When Mo2WTaP4 (Amm2, #38) is calculated with GGA-PBEsol, the volume is 14 A^3/atom.
When BiInLi2Te4 (P2/m, #10) is calculated with PET-OMAD-S (machine-learned potential) (remark: without LO-TO splitting), the highest-frequency Γ mode without LO–TO splitting is 231 cm^-1.
When Au3Ru (Pm-3m, #221) (using the RuPt3 cell parameters) is calculated with PET-OMat-S (machine-learned potential) (remark: without LO-TO splitting), the highest-frequency Γ mode without LO–TO splitting is 213 cm^-1.
When AlScN2 (P-4m2, #115) (+2% biaxial strain in (001), no Poisson relaxation) is calculated with GW (G0W0 from HSE06), the calculated min. direct gap is 4.682 eV.
When MgBeGe2As4 (I-4) (on the lattice of MgBeSn2As4) is calculated with GGA-PBEsol (remark: without LO-TO splitting), the highest-frequency Γ mode without LO–TO splitting is 406 cm^-1.
We ran vdW-DF2 on InYTe2 (R3m) and found that its orientationally averaged effective hole mass (harmonic average) is 0.245 m₀.
We ran r2SCAN meta-GGA on PdHgS2 (P3m1) (remark: doubtful: it relaxed to a cell whose proportions differ from the given one's by over 8%) and found that its heat of formation is -0.2 eV/atom.
We ran MS-B86bl on AlGa3N4 (P-43m, #215) (+2.4% biaxial strain in (001), no Poisson relaxation) and found that its calculated min. direct gap is 1.976 eV. Measurements on AlGa3N4 (alloy, P63mc) find a band gap of 3.95 eV (film, 106 nm, 300 K, spectroscopic ellipsometry).
We ran PET-OMat-S (machine-learned potential) on MgIrGa (I4mm) (+1% biaxial strain in the (001) plane) and found that its strain energy is 1.176 meV/atom and its direction-averaged in-plane stress σip (positive for tension) is 1.238 GPa.
We ran GGA-PBEsol on Pt3Ru (Pm-3m, #221) and found that its volume is 15 A^3/atom.
We ran GGA-PBEsol on GaCuRh2 (Fm-3m, #225) and found that its C44 is 126.7 GPa, its ν (Hill average) is 0.331, its longitudinal sound velocity vl (polycrystalline) is 5.529 km s⁻¹, its polycrystalline shear wave velocity is 2.777 km s⁻¹ and its Debye temperature from elastic wave velocities is 394.9 K.
We ran GGA-PBEsol on CsRbCaCl2Br2 (I4mm) and found that its average electron effective mass is 0.38 m₀.
We ran HISS+SOC on Cu2Zr2Si2AsP (P4mm, #99) and found that its calculated bandgap is 0.0 eV.
When AuTiZr2 (P4/mmm, #123) ((100) in-plane biaxial strain of -0.8%) is calculated with EAM (force field), the lowest zone-centre optic mode frequency (negative when imaginary) is 70.61 cm^-1.
We ran HSE06 hybrid DFT on CuRu5MoW (Amm2, #38) (using the WMoRu5Ag cell parameters) and found that its average DOS within approximately ±0.2 eV of the Fermi level is 0.562 states/eV per atom.
We ran SevenNet-0 (machine-learned potential) on VRuCoSi3 (R3m) (-1% biaxial strain in the (0001) plane) and found that its strain energy is 0.589 meV/atom and its direction-averaged in-plane stress σip (positive for tension) is -0.607 GPa.